TiNi4Sn3 [I4/mmm] was studied in SCAN, where its density of states within about 0.2 eV of the Fermi energy equals 0.419 states/eV per atom.
SrCa2Te3 [C2/m] (Immm-ordered) was studied in r²SCAN, where its volume equals 34.4 Å³/atom.
Within PET-OMat-S (machine-learned potential), MnSi2 [P4/mmm] is found to have a GH of 80.81 GPa, a Young's modulus (Voigt–Reuss–Hill average) of 209.0 GPa, an elastic modulus C11 of 324.1 GPa, an elastic modulus C12 of 43.86 GPa, an elastic modulus C13 of 110.9 GPa and an elastic modulus C33 of 350.0 GPa.
Within r2SCAN+D3(BJ), ordered GaTe0.5Se0.5 [P3m1] (ordered P3m1 structure with 33% unlike-atom pairs) is found to have a formation energy of -0.52 eV per atom.
Within MACE-MPA-0 (machine-learned potential), MgLa2CoCd [P4/mmm] is found to have a volume of 28.2 Å³/atom.
Hf3SnC2 [P6_3/mmc] was studied in GGA-PBEsol, where its volume equals 15.4 Å³/atom.
Within MS2, hafnium tritelluride [P4/nmm] is found to have a calculated E_gap of 0.00 eV.
MgCd6S7 [R3m] was studied in GGA-PBEsol, where its hole effective mass (harmonic mean over directions) equals 0.390 mₑ.
HfNb2WC3 [R3m] (P = 1.5 GPa) was studied in SOGGA11, where its volume equals 12.5 Å³/atom.
Within EAM (force field), Ti2TaMo [P4/mmm] is found to have a lowest q = 0 optical phonon frequency ν_opt (minus sign if imaginary) of 127.7 cm⁻¹.
K2LiScBr6 [I4/m] (+1.5% biaxial strain in the (001) plane) was studied in GGA-PBEsol, where its volume equals 29.0 Å³/atom.
Fe3GaAl2 [P4/mmm] was studied in LDA, where its lowest q = 0 optical phonon frequency ν_opt (minus sign if imaginary) equals 162.9 cm⁻¹.
Ti8Si2C3N [Cm] (sheared by +4.5% between the [001] and [010] axes) was studied in PET-OMat-S (machine-learned potential), where its strain energy Es equals 10.85 meV per atom and its shearing stress (τ) equals 6.087 GPa.
Measurements on unstrained Ba2FeMoO6 (Fm-3m) find a saturation moment per atom of 0.36 μB (powder, SQUID magnetometry). Within SOGGA, double perovskite barium iron molybdenum oxide (-0.8% (110) biaxial strain) is found to have a magnetic moment per atom of 0.40 μB/atom.
Within r²SCAN, PbCdTe2 [C2/m] is found to have a formation energy of -0.44 eV per atom.
Within r²SCAN, BaSrPt2Zn3 [Cm] is found to have a density of states within about 0.2 eV of the Fermi energy of 0.405 states/eV per atom.
Au3Ag6Sn2Bi [P3m1] (lattice parameters set to Ni3Ag6Sn2Bi values) was studied in r²SCAN, where its density of states within about 0.4 eV of the Fermi energy equals 0.277 states/eV per atom.
NaBaAgHfS4 [I-4] was studied in GGA-PBEsol, where its θD^el equals 183.8 K.
SrAuNi4 [P-6m2] was studied in GGA-PBEsol, where its formation energy equals -0.08 eV per atom.
PdAgSn6 [R-3] was studied in GGA-PBEsol, where its K0 equals 65 GPa.
Within GGA-PBEsol, Ir3Se2Te4 [C2/m] (+1.5% uniaxial strain along [100]) is found to have a density of states within about 0.2 eV of the Fermi energy of 0.173 states/eV per atom, a strain energy Es of 2.647 meV per atom and a σ (uniaxial, tension positive) of 2.599 GPa.
Within GGA-PBEsol, CaZrSeO6 [P312] is found to have a formation energy of -2.19 eV per atom.
Within GGA-PBEsol, RbPtO6I [P312] is found to have a K0 of 57 GPa.
ordered RbCuS0.5Te0.5 [Amm2] (uniaxial strain ∥ [010]: +1.5%) was studied in PET-MAD-S 1.6 (machine-learned potential), where its volume equals 34.6 Å³/atom.
Cu2CdHfSe4 [Ama2] was studied in SevenNet-0 (machine-learned potential), where its speed of sound (shear waves, polycrystal) equals 1.375 km s⁻¹ and its θD^el equals 157.8 K.
ordered BaReRhAs1.5P0.5 [C2] (P = 4.5 GPa) was studied in GGA-PBEsol, where its density of states within about 0.2 eV of the Fermi energy equals 0.383 states/eV per atom.
La8W2Te4SeS [C2/m] (on the lattice of La8Sb2Te4SeS) was studied in HSE, where its density of states within about 0.4 eV of the Fermi energy equals 0.488 states/eV per atom.
Within GGA-PBEsol, GaBiS2 [R-3m] is found to have a formation energy of -0.36 eV per atom.
Within GGA-PBEsol, Sr2MgSe3 [Immm] is found to have a calculated Eg^dir of 2.120 eV.
PbMg2Cl6 [P-31m] (sheared by +3.38% between the [1-100] and [11-20] axes) was studied in LAK, where its absorption edge at α = 10 μm⁻¹ equals 4.991 eV, its reflectance at 589 nm equals 9.329 %, its n at 589 nm equals 1.879, its absorption index k at 589 nm equals 0.000, its n at 193 nm equals 1.812 and its absorption index k at 193 nm equals 1.351.
Experiment gives unstrained LaGa2 (P6/mmm) a band gap of 0 eV (a metal, no gap). LaGa2 [P6/mmm] (+2% uniaxial strain along [1-100], other dimensions held) was studied in SG4, where its calculated E_gap equals 0.00 eV.
Within r²SCAN, MnFe4Co2Pd [I4/mmm] is found to have a unit-cell edge length a of 5.815 Å, a c of 5.843 Å, a ρ of 8.448 g/cm3 and a nearest-neighbor distance averaged over all atoms of 2.522 Å.